Computed values

formula, space group, case, theory, remark, result, expt.
strontium oxide SrO2, Pna2_1, -, HSE06 hybrid DFT, -, volume 15 A^3/atom, SrO2 (I4/mmm): volume = 13.76 Å³/atom (diffraction)
Cd-Ga-Sn compound CdGaSn2, P4/mmm, -, r2SCAN+D3(BJ), -, volume 23 A^3/atom, -
Rb3AuCl2, I4/mmm, -, PET-OMat-S (machine-learned potential), -, elastic stiffness coefficient c44 3.91 GPa; ν (Hill average) 0.265; longitudinal wave velocity of the polycrystalline aggregate 2.296 km/s; transverse acoustic velocity v_T in polycrystalline form 1.298 km/s; θ_D from elastic constants 125.6 K, -
beryllium cadmium zinc telluride Be2CdZnTe4, P3m1, -, PBEsol+U, -, static k value 10, -
magnesium zinc oxide Mg2ZnO3, I4/mmm, "+2.4% uniaxial deformation along [110], cell otherwise fixed", GW (G₀W₀@r2SCAN), -, computed E_g^dir 5.541 eV, -
Ru-Ni compound Ru2Ni, P-3m1, +1.6% biaxial strain parallel to (0001), DFT (PBEsol), doubtful, ΔE vs. the undeformed cell 12.63 meV atom⁻¹, -
Zr-Ag-Al compound Zr2AgAl3, R-3m, -, DFT (PBEsol), -, ρ(300 K) 46 uOhm cm, -
Rh-Ag compound RhAg, P-3m1, at the lattice parameters of RhPd, DFT (PBEsol), -, "electronic DOS in a window of about ±0.2 eV centered on the Fermi energy 1.036 states/eV per atom; mean Fermi speed 3.539 10⁵ m/s; polarization-averaged intraband plasma energy 6.046 eV; bare in-plane plasma frequency ω_p,ab 6.386 eV; c-axis unscreened plasma energy 5.302 eV; direction-averaged ρλ 7.708 10⁻¹⁶ Ω m²", -
vanadium manganese selenide VMnSe2, P-4m2, -, HSE06+D3(BJ), -, net magnetic moment μ 0.0 μB per atom, -
RuNi3Si8, Pm-3m, "+2.4% biaxial strain in the (001) plane, other dimensions held", r2SCAN meta-GGA, -, phonon contribution to the basal-plane electrical resistivity at 300 K 14.03 uOhm cm; c-axis electron-phonon resistivity at 300 K 14.95 uOhm cm; λ_ep 0.266; conduction-electron mean free path at 300 K 15.45 nm, -
Sr2Sc2O2S3, C2/m, -, DFT (PBEsol), -, harmonic average of the effective mass of holes over crystal directions 0.598 m_e; G_VRH 34.06 GPa; Young's modulus E in the Hill approximation 85.52 GPa; ν (Hill average) 0.255; longitudinal wave velocity of the polycrystalline aggregate 5.231 km/s, -
In2Ga3BAs6, Pmm2, -, HSE06 hybrid DFT, -, m_e* 0.07 m_e, -
MgZn2As2, P-3m1, -, DFT (PBEsol), -, computed E_g^dir 0.903 eV, -
MgTe2, Pnnm, -, DFT (PBEsol), -, G_VRH 15.42 GPa; Young's modulus E in the Hill approximation 41.10 GPa; ν (Hill average) 0.332; longitudinal wave velocity of the polycrystalline aggregate 3.429 km/s; transverse acoustic velocity v_T in polycrystalline form 1.718 km/s, -
Rh-Ru-Al compound RhRu2Al3, P4/mmm, -, DFT (PBEsol), -, volume 13 A^3/atom, -
Ge4Si3C, Pm, -, r2SCAN+SOC, -, E_form 0.3 eV atom⁻¹, -
Cs2Ga2As2O, C2/m, -, DFT (PBEsol), without LO-TO splitting, highest Γ-point phonon frequency 617 cm-1, -
HfTiN2O, I4mm, -1.6% biaxial strain parallel to (110), PET-OMAD-S (machine-learned potential), -, ΔE vs. the undeformed cell 8.923 meV atom⁻¹; half-trace of the in-plane stress tensor (compression negative) -5.908 GPa, -
titanium rhodium silicide TiRhSi, P6_3/mmc, -, PET-OMAD-S (machine-learned potential), -, E_form -0.9 eV atom⁻¹, -
CaYZn4, F-43m, -, DFT-LDA, -, volume 18 A^3/atom, -
Ti-Ta-Nb-Mo compound Ti4TaNbMo6, Cm, -, r2SCAN meta-GGA, -, volume 16 A^3/atom, -
calcium bismuth antimonide Ca2BiSb2, Immm, -, DFT (PBEsol), -, E_form -0.7 eV atom⁻¹, -
8H-SiC, P63mc, "+3% uniaxial strain along [1-100], other dimensions held", HSE06+BSE, -, refractive index at 589 nm including excitonic effects 2.749, "unstrained SiC (wurtzite, P63mc): refractive index = 2.648 (at 589.5 nm)"
InGa3Sb4, P3m1, -, PET-MAD-S 1.6 (machine-learned potential), -, lowest optical phonon frequency at Γ (imaginary shown as negative) 33.80 cm-1; mean phonon thermal conductivity κ_ph at a temperature of 300 K 13.87 W/m·K; κ_lat ⊥ c at 300 K 15.48 W/m·K; lattice thermal conductivity κ_L along c at 300 K 10.64 W/m·K; mean κ_lat of the monoisotopic crystal at T = 300 K 14.04 W/m·K, -
GaAlB2N4, Amm2, -, optB86b-vdW, -, compression modulus 259 GPa, -
Ba-Sr-Zn compound BaSrZn, P4/mmm, -, DFT (PBEsol), -, volume 38 A^3/atom, -
HfSnGe2O8, Imm2, -, DFT (PBEsol), -, m_e* 0.26 m_e, -
AlB3P4, Cm, -0.8% biaxial strain parallel to (010), HSE06 hybrid DFT, -, computed energy gap 1.3 eV, -
HgBe3STe3, Amm2, -, DFT (PBEsol), -, lowest optical phonon frequency at Γ (imaginary shown as negative) 35.04 cm-1, -
Rb2KInI4, P2/m, -, DFT (PBEsol), -, lowest optical phonon frequency at Γ (imaginary shown as negative) 22.01 cm-1; mean electronic dielectric constant ε_∞ 3.596; zero-frequency electronic refractive index (directional average) 1.896, -
Nb-Ir-Al compound NbIr5Al4, P4/mmm, -, HSE06 hybrid DFT, -, electronic DOS in a window of about ±0.2 eV centered on the Fermi energy 0.167 states/eV per atom, -
tantalum boride TaB3, C2/m, -, r2SCAN+rVV10, -, E_form -0.5 eV atom⁻¹, -